Calculated properties

| formula | space group | case | theory | remark | result | lab value |
|---|---|---|---|---|---|---|
| NaLi3TiSe4 | P-43m | - | PBE | - | density 2.837 g/cm³; mean distance to the nearest neighbour 2.526 Å; lattice constant a 6.202 Å; mean distance from Li to its 4 nearest neighbours 2.602 Å | - |
| Co3Ni3Sb2 | P4mm | - | PBE | doubtful: the average over energy may be far from the value at the Fermi level itself, and can even change the other way | spin polarisation near the Fermi level -11.78 % | - |
| ordered Sc0.75Al0.25N | P2/c, no. 13 | - | r²SCAN | - | volume 10.7 Å³ per atom | - |
| ordered RuGe0.5Si0.5 | P21, no. 4 | (001) face, 4.8 Å slab | r²SCAN | - | work function 4.72 eV | - |
| Pt3Cd | Pm-3m | (111) surface, 9.2 Å film | vdW-DF-C09 | - | work function 5.03 eV | - |
| MoSSe | P63mc, no. 186 | nanosheet, 3-layer stack | HSE06@PBE | doubtful | electron affinity 3.23 eV | - |
| Ag2Th | P6/mmm, no. 191 | (11-20) face, 7.2 Å slab | PBEsol | - | work function 3.84 eV | - |
| SbPbAsO6 | P312 | - | MACE-MPA-0 (machine-learned potential) | - | volume 14.3 Å³ per atom | - |
| CuAu-type PtNi | - | - | PBE | - | net moment 0.54 μB per atom | Ni0.5Pt0.5 (alloy, Fm-3m): saturation moment per atom = 0.22 μB (average moment per atom) |
| SbI3Cl8 | P-1, no. 2 | selenium substituting for iodine (SeI) (next to 2 I), x_Se = 16.7% | HSE06@PBE | doubtful | theoretical widest gap near the Fermi level 0.708 eV | - |
| SnGe2 | P-3m1, no. 164 | boron substituting for germanium (BGe) (next to 4 Ge), sublattice concentration 1/16 | PBE+D3(BJ) | - | density of states within about 0.4 eV of the Fermi level 0.137 states/eV per atom | - |
| GeSi9C2 | Pm | neutral Ge-on-C antisite (site 2 of 2), 24-atom cell | PBE | - | density of states within about 0.4 eV of the Fermi level 0.083 states/eV per atom | - |